Computed values

[DFT-r2SCAN] SrCoGa (space group C2/m): volume = 23.5 Å³ per atom
[DFT-r2SCAN] Sr₆RhRu₂O₁₂ (space group C2/m): volume = 13.7 Å³ per atom
[DFT-r2SCAN] Sr₂Ag₃Sn (space group Pmc2₁): volume = 26.6 Å³ per atom
[DFT-r2SCAN] Rb₃TlO₃ (space group P2₁/c): volume = 22.9 Å³ per atom
[DFT-r2SCAN] HfPt₆Cu (space group P4/mmm): volume = 15.3 Å³ per atom
[DFT-r2SCAN] Mg₂Rh₂AgZn₅ (space group P4/mbm): volume = 15.8 Å³ per atom
[DFT-r2SCAN] NbIr₃ (space group Pm3̄m): volume = 14.8 Å³ per atom [expt.: volume 14.72 Å³/atom (diffraction)]
[DFT-r2SCAN] Ba₂CuAu (space group Pmc2₁): volume = 32.9 Å³ per atom
[r2SCAN+rVV10] Rb3Sm2AcTe6 (space group C2/m): volume = 39.6 Å³ per atom
[r2SCAN+rVV10] Cs2LaNpS4 (space group P-3m1): volume = 31.3 Å³ per atom
[DFT-r2SCAN] NiPdSi2 (space group Pmc21): volume = 13.3 Å³ per atom
[DFT-r2SCAN] CaAu3Si2 (space group C2/m): volume = 19.3 Å³ per atom